How well do first-principles methods describe UH4C8O6 (P-1)?

### Volume
| source | value | notes |
|---|---|---|
| r2SCAN+rVV10 | 11.46 Å³/atom | calculated |
| experiment | 11.97 Å³/atom | 293 K, diffraction |